Formula & Symmetry & System & Functional & Remark & Result & experiment \\
\hline
K₄Po₂Te & R3̄m, No. 166 & - & HSE06 & - & calculated energy band gap 1.49 eV & - \\
Sc₂PbTe & P6̄m2, No. 187 & wavelength: 633, thickness: 10 & r2SCAN+rVV10 & - & minimum ħω_p over polarizations 1.90 eV; R(633 nm) 43 %; negative of the ratio of the real to the imaginary part of the permittivity at 633 nm 0.00; CIE L* 72; redness (a*) -2; b* (yellowness/blueness) 7 & - \\
LiZnI₆Br & P1, No. 1 & - & r²SCAN & - & calculated energy band gap 1.27 eV & - \\
orthorhombic Cu₂GeSe₃ & - & - & r2SCAN+rVV10 & - & heat of formation -0.28 eV atom⁻¹ & formation enthalpy = -173.9 kJ/mol (298 K, EMF) \\
Rb₄OF₂ & Cmmm, No. 65 & - & r²SCAN & - & volume per atom 26.8 Å³/atom & - \\
PbGaBr3 & R3c & - & r²SCAN & - & volume per atom 36.6 Å³/atom & - \\
LuPdBC & P4/nmm, No. 129 & - & a learned potential, Reuss's bound at 300 K, on a structure that the potential relaxed and DFT didn't & - & MLFF Reuss bound on the bulk modulus at T = 300 K 164.8 GPa & - \\
Ca₂Nb₃O₆I & P3̄c1, No. 165 & - & r²SCAN & - & volume per atom 17.8 Å³/atom & - \\
BaSn2As2 & R-3m & - & vdW-DF3-opt2 & - & heat of formation -0.60 eV atom⁻¹ & - \\
Lu2Ni2Pb & Cmmm & - & r2SCAN+rVV10 & - & heat of formation -0.53 eV atom⁻¹ & - \\
2H-TaS₂ & - & - & r2SCAN+rVV10 & - & volume per atom 19.5 Å³/atom & volume = 19.18 Å³/atom (diffraction) \\
Fr₂GeF₆ & Fm3̄m, No. 225 & - & HSE06 & - & low-frequency dielectric constant 6.1 & - \\
Ag3SbSe4 & Pmn21 & - & r2SCAN+rVV10 & - & density 6.06 g/cm3; energy relative to competing phases 46 meV/atom; cohesive energy 3.01 eV atom⁻¹ & - \\
MgTeO₄ & P2₁/c, No. 14 & - & r2SCAN, averaged at 300 K & - & ⟨mh*⟩ 1.968 m0 & - \\
LiGe₂N₃ & Cmc2₁, No. 36 & - & r²SCAN & without LO-TO splitting & highest phonon wavenumber at q = 0 (without LO–TO splitting) 880 cm-1 & - \\
AlHS2 & Pmn21 & - & r²SCAN & - & magnetic moment per atom 0.00 μB per atom & - \\
PN₂H & R3, No. 146 & - & HSE06 & - & calculated direct band gap 6.90 eV & - \\
Th₂SnPo & R3m, No. 160 & - & PBEsol with the coupling to phonons & - & electronic specific heat coefficient γ 4.85 mJ/(mol K²) & - \\
TaCoSb & F4̄3m, No. 216 & - & PBEsol, at 300 K with vibrations & - & mean atomic volume at T = 300 K from the PBEsol functional with lattice vibrations 17.24 Å³/atom & - \\
CaCu₂Ga₂ & I4/mmm, No. 139 & wavelength: 633, thickness: 10 & PBEsol, for the best-conducting or the mean polarisation & - & lowest plasmon energy ħω_p (highest-conductivity or averaged polarization) 12.57 eV & - \\
RuBr₂F & Immm, No. 71 & - & optB86b-vdW & the magnetic order is undecided & magnetic moment per atom 0.25 μB per atom & - \\
HfNiSiH & P-6m2 & - & PBEsol & - & heat of formation -0.72 eV atom⁻¹ & - \\
BaPtBi & P-6m2 & wavelength: 633, thickness: 10 & PBEsol, for the best-conducting or the mean polarisation & - & lowest plasmon energy ħω_p (highest-conductivity or averaged polarization) 10.83 eV & - \\
Zr₂NbCN₂ & I4/mmm, No. 139 & - & r²SCAN & - & volume per atom 11.8 Å³/atom & - \\
CuMg2I5 & P21/m & - & r2SCAN+rVV10 & - & heat of formation -0.95 eV atom⁻¹ & - \\
ReC & P-6m2 & - & PBE & - & density 16.30 g/cm3; energy relative to competing phases 219 meV/atom; cohesive energy 7.63 eV atom⁻¹; density of states at the Fermi energy 0.39 per eV per atom & - \\
Be2GeO4 & I-42d & temperature: 300, bands: hse06, carriers: electrons, doping: 19 & r2SCAN's bands fitted to HSE06's (with spin-orbit coupling) & - & HSE06 band gap of the underlying bands, including spin–orbit coupling 6.01 eV & - \\
NaCa3SbO6 & C2 & - & r²SCAN & - & density 3.93 g/cm3; energy relative to competing phases 125 meV/atom; cohesive energy 4.93 eV atom⁻¹ & - \\
M-YTaO₄ & - & - & r2SCAN+rVV10 & - & low-frequency dielectric constant 18.2 & - \\
Hf₃TiC₃N & Pm3̄m, No. 221 & - & isotropic Eliashberg theory in PBEsol & - & Tc (isotropic Migdal–Eliashberg) 0.3 K & - \\
LiZnSi & P6̄m2, No. 187 & - & r2SCAN+rVV10 & - & heat of formation -0.19 eV atom⁻¹ & - \\
TaRu₃H & Pm3̄m, No. 221 & - & r²SCAN & - & magnetic moment per atom 0.00 μB per atom & - \\